DFT results

| Formula | Symmetry | Case | Theory | Cell volume per atom [Å³/atom] | expt. |
|---|---|---|---|---|---|
| tetragonal ferric antimonate | P-42_1m, no. 113 | - | r²SCAN+U | 11.1 | - |
| cubic Cs2NaAlF6 | Fm-3m, no. 225 | spin-restricted | r2SCAN | 15.9 | Cs2NaAlF6 (R-3m): volume 16.42 Å³/atom (diffraction) |
| orthorhombic NaZnSn2 | C222_1, no. 20 | - | r2SCAN | 26.1 | - |
| monoclinic Rb3Cu8Se6 | C2/m, no. 12 | - | PBE | 21.9 | volume 21.53 Å³/atom (diffraction) |
| triclinic Tl6Ni5O2(PO4)4 | P-1, no. 2 | - | r²SCAN+U | 15.0 | - |
| tetragonal Rh2NbSn | I4/mmm, no. 139 | - | PBE | 16.4 | - |
| orthorhombic CaAgN | Fddd, no. 70 | - | r²SCAN+rVV10 | 16.3 | - |
| tetragonal RbMnF5 | P4/mmm, no. 123 | - | r²SCAN+U | 16.7 | - |
| beta-sodium acid sulfate | - | - | r²SCAN+rVV10 | 11.8 | - |
| tetragonal Cs4AgBi | I4_1/amd, no. 141 | - | PBE | 65.5 | - |
| orthorhombic Pd5In3 | Pbam, no. 55 | - | r2SCAN | 16.7 | volume 16.35 Å³/atom (diffraction) |
| triclinic NHCl4 | P-1, no. 2 | - | r²SCAN+D3 | 22.3 | - |